According to PBE, B2 W0.5Mo0.5 (+0.75% biaxial strain in the (001) plane) (remark: without LO-TO splitting) has a maximum zone-center phonon frequency (no LO-TO splitting) of 179 1/cm. Measurements on SiO2 (P3221) find a highest zone-centre phonon of 1157 cm⁻¹ (1.5 K, infrared reflectivity fit). According to PBEsol, alpha-quartz SiO2 [P3221] (remark: without LO-TO splitting) has a maximum zone-center phonon frequency (no LO-TO splitting) of 1140 1/cm. According to MACE-MPA-0 (machine-learned potential), rhombohedral Zr3Ge3N8 [R3] (remark: without LO-TO splitting) has a maximum zone-center phonon frequency (no LO-TO splitting) of 632 1/cm. According to PET-OMAD-S+D3(BJ) (machine-learned potential), GaAl6PAs6 [Imm2] (remark: without LO-TO splitting) has a maximum zone-center phonon frequency (no LO-TO splitting) of 441 1/cm. At the PET-OMAD-S+D3(BJ) (machine-learned potential) level, orthorhombic SnF2Br2 [Cmmm] (+2.4% biaxial strain in the (010) plane) (remark: without LO-TO splitting) shows a maximum zone-center phonon frequency (no LO-TO splitting) of 334 1/cm. According to PBEsol, Lu2AgTl [Fm-3m] (at 3 GPa) (remark: without LO-TO splitting) has a maximum zone-center phonon frequency (no LO-TO splitting) of 111 1/cm. At the PET-OMat-S (machine-learned potential) level, trigonal Zn6SeS2Te3 [P31m] (remark: without LO-TO splitting) shows a maximum zone-center phonon frequency (no LO-TO splitting) of 278 1/cm. At the PET-OMAD-S (machine-learned potential) level, antifluorite potassium monoxide (+0.8% uniaxial strain along [111]) (remark: without LO-TO splitting) shows a maximum zone-center phonon frequency (no LO-TO splitting) of 198 1/cm. According to PET-OMAD-S (machine-learned potential), hexagonal PbHCl [P63/mmc] (remark: without LO-TO splitting) has a maximum zone-center phonon frequency (no LO-TO splitting) of 785 1/cm. At the optB88-vdW level, trigonal PtSnTe4 [P-3m1] (remark: without LO-TO splitting) shows a maximum zone-center phonon frequency (no LO-TO splitting) of 154 1/cm. At the MACE-MPA-0 (machine-learned potential) level, orthorhombic GeSi11 [Pmm2] (+2% uniaxial strain along [010]) (remark: without LO-TO splitting) shows a maximum zone-center phonon frequency (no LO-TO splitting) of 415 1/cm. At the PBE level, B2 TaRu [Pm-3m] (remark: without LO-TO splitting) shows a maximum zone-center phonon frequency (no LO-TO splitting) of 135 1/cm.